{"compound": "Mg3HgTe4", "space_group": "#215", "system": "4 GPa", "method": "r²SCAN", "volume [Å³ per atom]": 31.3}
{"compound": "Au3Cu", "space_group": "I4/mmm", "experimental value": "Au3Cu (Pm-3m): volume = 15.76 Å³/atom (diffraction)", "method": "r²SCAN", "volume [Å³ per atom]": 16.2}
{"compound": "LiGeTaO5", "space_group": "#15", "experimental value": "volume = 12.53 Å³/atom (293 K, diffraction)", "method": "MACE-MPA-0 (machine-learned potential)", "volume [Å³ per atom]": 12.6}
{"compound": "rhombohedral Bi2Se3", "space_group": "R-3m", "system": "-1.5% uniaxial strain along [0001]", "experimental value": "unstrained Bi2Se3 (R-3m): volume = 28.38 Å³/atom (diffraction)", "method": "rVV10", "volume [Å³ per atom]": 29.7}
{"compound": "RhPt", "space_group": "I41/amd", "method": "r²SCAN", "volume [Å³ per atom]": 14.5}
{"compound": "KBiTe2", "space_group": "#160", "system": "3 GPa", "method": "r²SCAN", "volume [Å³ per atom]": 34.3}
{"compound": "Ca5VO6", "space_group": "#12", "method": "r²SCAN", "remark": "not the ground state", "volume [Å³ per atom]": 13.0}
{"compound": "Y3AsTe2", "space_group": "#164", "system": "(0001) biaxial strain, ε = -0.75%", "method": "TM", "volume [Å³ per atom]": 26.9}
{"compound": "SnVSe2Te2", "space_group": "#156", "method": "r²SCAN+rVV10", "volume [Å³ per atom]": 26.1}
{"compound": "CuCdGaS3", "space_group": "#8", "method": "HSE06", "volume [Å³ per atom]": 21.0}
{"compound": "Na2Ga2S3Se", "space_group": "#156", "system": "3 GPa", "method": "rev-vdW-DF2", "volume [Å³ per atom]": 22.8}
{"compound": "Mg3TiRh4", "space_group": "#123", "method": "AM05", "volume [Å³ per atom]": 14.4}
{"compound": "α-Li2O", "experimental value": "volume = 8.22 Å³/atom (diffraction)", "method": "GGA-PBEsol", "volume [Å³ per atom]": 8.0}
{"compound": "Co2Pt8ZnCd", "space_group": "#139", "system": "15 GPa", "method": "MACE-MPA-0 (machine-learned potential)", "volume [Å³ per atom]": 14.2}
{"compound": "Hf2SnO6", "space_group": "#162", "method": "HSE06", "volume [Å³ per atom]": 12.1}
{"compound": "BaAg2SnS2Se2", "space_group": "#5", "method": "GGA-PBEsol", "volume [Å³ per atom]": 25.7}
{"compound": "Ca2CdSbBi", "space_group": "Cmc21", "method": "GGA-PBEsol", "volume [Å³ per atom]": 29.2}
{"compound": "MgZrRuRh", "space_group": "#99", "method": "LDA", "volume [Å³ per atom]": 15.5}
{"compound": "PtCu2Al", "space_group": "#123", "method": "HISS", "volume [Å³ per atom]": 13.1}
{"compound": "SrInN", "space_group": "P4/nmm", "method": "HSE06", "volume [Å³ per atom]": 20.8}
{"compound": "BaY2O4", "space_group": "#227", "method": "GGA-PBEsol", "volume [Å³ per atom]": 17.2}
{"compound": "Nb4SiC2Sb", "space_group": "#187", "method": "SevenNet-l3i5 (machine-learned potential)", "volume [Å³ per atom]": 15.2}
{"compound": "In2GaAlN4", "space_group": "#156", "method": "GGA-PBEsol", "volume [Å³ per atom]": 13.2}
{"compound": "delafossite CuAlO2", "space_group": "#166", "experimental value": "volume = 10.04 Å³/atom (diffraction)", "method": "LDA", "volume [Å³ per atom]": 9.6}
{"compound": "KNaPH", "space_group": "P3m1", "method": "MACE-MPA-0 (machine-learned potential)", "volume [Å³ per atom]": 22.9}
{"compound": "ErSc3In2N6", "space_group": "#156", "method": "HSE06", "volume [Å³ per atom]": 12.1}
{"compound": "Pb4CdSTe4", "space_group": "R-3m", "method": "LDA", "volume [Å³ per atom]": 30.0}
{"compound": "Al2AsSb", "space_group": "#115", "method": "r²SCANh", "volume [Å³ per atom]": 25.9}
{"compound": "Au2Cu2SnBi", "space_group": "#107", "method": "GGA-PBEsol", "volume [Å³ per atom]": 18.7}
{"compound": "CoZnSi", "space_group": "P21/m", "method": "SevenNet-0 (machine-learned potential)", "volume [Å³ per atom]": 13.6}
{"compound": "LuSc5N6", "space_group": "#164", "method": "GGA-PBEsol", "volume [Å³ per atom]": 11.4}
{"compound": "Sr4Zn2SbAsBi2", "space_group": "#8", "method": "PBE0", "volume [Å³ per atom]": 32.5}